Calculated properties

Experiment gives Bi2Al4O9 (Pbam) a volume of 11.91 Å³/atom (diffraction). Bi2Al4O9 in Pbam was studied in r²SCAN, at 300 K with vibrations, where its equilibrium volume at room temperature (r2SCAN + phonons) equals 12.05 Å³/atom.

In the lab, Nb3Sb (Pm-3n) shows a volume of 18.19 Å³/atom (diffraction). Within r²SCAN, at 300 K with vibrations, Nb₃Sb in Pm3̄n, No. 223 is found to have an equilibrium volume at room temperature (r2SCAN + phonons) of 18.54 Å³/atom.

ZrTaN in P4/nmm was studied in r²SCAN, at 300 K with vibrations, where its equilibrium volume at room temperature (r2SCAN + phonons) equals 14.56 Å³/atom.

TiRhSi in Pnma, No. 62 was studied in r²SCAN, at 300 K with vibrations, where its equilibrium volume at room temperature (r2SCAN + phonons) equals 14.46 Å³/atom.